Task: estimate the PBEsol result for a freestanding sheet of Ge3S4Se2.
Answer: average nearest-neighbor distance ⟨dNN⟩ 2.425 angstrom, thickness t measured between outermost atomic centres 3.103 angstrom, a 3.452 angstrom, lattice parameter b 17.92 angstrom and mean bond length between the Ge site and its 6 nearest neighbours 2.453 angstrom

Q: What does PBEsol give for GdSbSO2 [Cm]?
A: The crystallographic density Dx is 5.837 g cm⁻³, the average nearest-neighbor distance ⟨dNN⟩ is 2.214 angstrom, the a is 8.569 angstrom, the lattice parameter b is 10.64 angstrom, the unit cell dimension c is 4.299 angstrom and the lattice angle β of the conventional cell is 95.39 deg.

Task: estimate the PBEsol result for WCoFe6 [Fmmm] (remark: doubtful).
Answer: volume per atom 10.8 Å³ per atom

Q: What does HISS give for Ca3ZrTiRuO9 [Amm2]?
A: The net spin moment is 0.13 μ_B/atom.

Task: estimate the SG4 result for La3Al2In4 [C2/m].
Answer: average DOS within approximately ±0.2 eV of the Fermi level 0.466 states/eV per atom

Task: estimate the PET-MAD-S 1.6 (machine-learned potential) result for Hg3CdS2Se2 [Cmm2] (remark: without LO-TO splitting).
Answer: highest Γ-point phonon frequency 255 1/cm

Q: What does PBEsol give for Ag7Cu3 [C2/m] (at 4 GPa)?
A: The volume per atom is 14.7 Å³ per atom.

Task: estimate the r2SCAN result for Heusler Co2FeSi.
Answer: C44 159.0 GPa, maximum spin magnetic moment on a single atom 3.131 μB, Poisson's ratio (Hill) 0.268, polycrystalline longitudinal sound velocity 7.159 km/s, isotropic aggregate VS 4.028 km/s and elastic Debye temperature θD 600.3 K
In experiments on Co2FeSi (Fm-3m), the ordered moment is 2.6 μB (L2_1 full Heusler, for Fe, 300 K, XMCD at L2).

Task: estimate the LDA result for BaAl4 [I4/mmm] (-1.5% biaxial strain in the (001) plane).
Answer: average DOS within approximately ±0.2 eV of the Fermi level 0.276 states/eV per atom

Task: estimate the PET-OMat-S (machine-learned potential) result for V3MnAl2C2 [P3m1].
Answer: C44 124.7 GPa, Poisson's ratio (Hill) 0.201, polycrystalline longitudinal sound velocity 7.912 km/s, isotropic aggregate VS 4.838 km/s and elastic Debye temperature θD 699.1 K

Task: estimate the r2SCAN result for LiAg2TaSe4 [C2].
Answer: enthalpy of formation -0.54 eV atom⁻¹

Task: estimate the r2SCAN result for CuZn7 [R-3m].
Answer: average DOS within approximately ±0.4 eV of the Fermi level 0.260 states/eV per atom